[PBE+D3] Zn2SSe (R3m, rhombohedral), at 2 GPa: theoretical E_g^dir = 1.653 eV
[PBEsol] CoIn3 (P42/mnm), -0.75% biaxial strain in the (001) plane: unit-cell parameter a = 6.719 angstrom, length of lattice vector c = 7.057 angstrom, crystallographic density D_x = 8.411 g cm⁻³, mean NN distance = 2.574 angstrom, distance from cobalt to the closest atom in its first coordination shell = 2.559 angstrom, longest Co bond length in the first coordination shell = 2.845 angstrom; vs observed: unstrained CoIn3 (P42/mnm): a = 6.829, c = 7.094 Å (diffraction)
[PBEsol] Nb5N6 (P6_3/mcm, hexagonal) (remark: doubtful: it includes the strain energy of another functional's geometry): formation enthalpy = -1.32 eV per atom
[PBEsol] Al3Ga3N4As2 (P3m1, trigonal), +2.4% biaxial strain in the (0001) plane: (0001) out-of-plane strain = -1.585 %
[PBE] TlNbGe2 (P6_3mc, hexagonal): mean atomic volume = 22.0 Å³ per atom
[rev-vdW-DF2] HfSi3C2Ge2 (P3m1, trigonal), at 6 GPa: D(E) averaged from about 0.2 eV below to about 0.2 eV above E_F = 0.452 states/eV per atom
[PBE] Ge3C (P-4m2, tetragonal): Debye temperature from elastic constants = 430.3 K
[PBEsol] Ga3AlN4 (P-43m), +1.6% biaxial strain in the (001) plane: mean atomic volume = 11.3 Å³ per atom
[PBEsol] delta-WN: mean atomic volume = 10.1 Å³ per atom; vs observed: volume = 10.23 Å³/atom (diffraction)
[PET-OMat-S (machine-learned potential)] Pb2HfZrO6 (P4/mmm), at 5 GPa: mean atomic volume = 14.1 Å³ per atom
[r2SCAN] Rb4Pd3Ni3S8 (C2, monoclinic), -1% biaxial strain in the (001) plane: longest Pd bond length in the first coordination shell = 2.366 angstrom, (001) out-of-plane strain = 0.805 %
[PET-MAD-S 1.6 (machine-learned potential)] CdHgSeTe (P3m1, trigonal): elastic tensor component C44 = 8.53 GPa, Poisson's ratio (Hill) = 0.376, polycrystalline longitudinal sound velocity = 2.914 km/s, v_t (polycrystal) = 1.301 km/s, Debye temperature from elastic constants = 137.1 K
[PBEsol] NaLaTi2O6 (I-42m, tetragonal) (remark: doubtful): electron band mass = 0.70 mₑ
[rev-vdW-DF2] TiZrTe4 (P2/m, monoclinic), +2.4% uniaxial strain along [010]: mean atomic volume = 28.5 Å³ per atom
[HSE06@PBE] vacancy-ordered double perovskite Cs2PtCl6, -1.5% biaxial strain in the (001) plane: theoretical E_g^dir = 3.329 eV; vs observed: unstrained Cs2PtCl6 (Fm-3m): optical gap = 2.16 eV (powder)
[PBEsol] Sn5Si6 (C2/c, monoclinic), at 2 GPa: mean atomic volume = 20.7 Å³ per atom